LDA run on ZnO (zinc oxide), isolated sheet, at the lattice parameters of NiO finished: work function = 3.04 eV
PBEsol run on Mg5 S3 Se2 in I-4m2, tetragonal finished: formation energy per atom = -1.33 eV atom⁻¹
PET-MAD-S 1.6 (machine-learned potential) run on NaLiBr2 in P4/mmm finished: wavenumber of the lowest-lying optical phonon at the Brillouin zone centre (negative if imaginary) = 21.56 cm^-1
SevenNet-0+D3(BJ) (machine-learned potential) run on CuAu-ordered AlGaAs2 in P-4m2, +3% biaxial strain in the (110) plane, other dimensions held finished: strain energy = 18.33 meV per atom, average in-plane stress (tensile positive) = 3.987 GPa
MACE-MPA-0 (machine-learned potential) run on Ba2 Fe1 O6 Te1 in P4/mmm, tetragonal, ordering with P4/mmm symmetry, 33% of pairs unlike finished: atomic volume = 14.5 Å³/atom
PBE run on CaZnO2 in P-6m2 (remark: without LO-TO splitting) finished: maximum zone-center phonon frequency (no LO-TO splitting) = 500 cm^-1
PBE+D3(BJ) run on Ga1 In1 S1 Se1 in P3m1, trigonal finished: theoretical energy gap = 0.59 eV
HSE03 run on SnGe2Si2 in R3m, at 1 GPa finished: theoretical lowest direct band-gap energy E_dir = 0.297 eV
r²SCAN run on Ba3TaTi2O9 in P4/mmm, -1% biaxial strain in the (001) plane finished: electronic density of states near the Fermi level (within about 0.4 eV) = 0.189 states/eV per atom, strain energy = 3.336 meV per atom, average in-plane stress (tensile positive) = -3.850 GPa
r²SCAN run on CaCu5-type LaCu5 in P6/mmm (remark: doubtful: two programs disagree under PBEsol) finished: crystallographic density Dx = 8.115 g/cm3
HSE06 run on rhombohedral perovskite lanthanum chromite finished: total magnetic moment per atom = 0.00 Bohr magnetons per atom
PBE run on Ga1 O6 V3 in R3, rhombohedral finished: total magnetic moment per atom = 0.20 Bohr magnetons per atom
LDA run on α-MgCl2 in R-3m, at 2 GPa finished: theoretical energy gap = 5.44 eV; vs measured: MgCl2 (R-3m) at ambient pressure: band gap 7.5 eV (estimated from Cl K X-ray emission and absorption spectra)
PET-OMat-S (machine-learned potential) run on Fe2MnPtNi4 in Pmm2 (remark: not the ground state) finished: atomic volume = 12.1 Å³/atom
PBE run on stage-1 rubidium graphite finished: crystallographic density Dx = 2.441 g/cm3, mean nearest-neighbour distance = 1.634 Å, cell parameter a = 4.974 Å, unit cell dimension b = 8.615 Å, cell parameter along the c axis = 23.06 Å, avg. NN distance at the Rb site (12 neighbors) = 3.227 Å; vs measured: a = 4.94, c = 22.73 Å (KC8 type, on the paper's own axes)
WC run on Si3GeO8 in Pmmm finished: theoretical energy gap = 3.99 eV